{"compound": "LiLuPb", "space_group": "P-62m", "method": "DFT (r2SCAN)", "ΔH_f [eV/atom]": -0.57}
{"compound": "MnSe", "space_group": "P63mc", "method": "DFT (r2SCAN)", "ΔH_f [eV/atom]": -0.94, "measured": "MnSe (Fm-3m): formation enthalpy -37 kcal/mol (298 K)"}
{"compound": "Cu₃Fe₅O₁₂", "space_group": "Im-3", "method": "r2SCAN+U", "ΔH_f [eV/atom]": -1.16}
{"compound": "Zr2TaTe2", "space_group": "I4/mmm", "method": "DFT-PBE", "ΔH_f [eV/atom]": -0.61}
{"compound": "Cu₃Tc₄O₁₂", "space_group": "Im-3", "system": "ISPIN = 1", "method": "DFT (r2SCAN)", "ΔH_f [eV/atom]": -1.32}
{"compound": "CsCl-type CoSi", "space_group": "Pm-3m", "system": "ISPIN = 1", "method": "DFT (r2SCAN)", "ΔH_f [eV/atom]": -0.26, "measured": "CoSi (FeSi type, P213): formation enthalpy -24 kcal/mol"}
{"compound": "MgCl₂", "space_group": "Pnnm", "system": "ISPIN = 1", "method": "DFT-PBE", "ΔH_f [eV/atom]": -1.86, "measured": "MgCl2 (R-3m): formation enthalpy -641.4 kJ/mol (298 K, experimental value from the JANAF tables)"}
{"compound": "K₃TcNCl₄", "space_group": "P4/mmm", "method": "r2SCAN+rVV10", "ΔH_f [eV/atom]": -1.53}
{"compound": "AgHg2AlS4", "space_group": "I-4", "method": "r2SCAN+rVV10", "ΔH_f [eV/atom]": -0.54}
{"compound": "Sr₃TaCuAs₄", "space_group": "C2", "method": "DFT-PBE", "ΔH_f [eV/atom]": -0.84}
{"compound": "Ta₅Si₃N", "space_group": "P6₃/mcm", "method": "DFT-PBE", "ΔH_f [eV/atom]": -0.69}
{"compound": "LaTaO4", "space_group": "I41/a", "method": "DFT (r2SCAN)", "ΔH_f [eV/atom]": -3.51}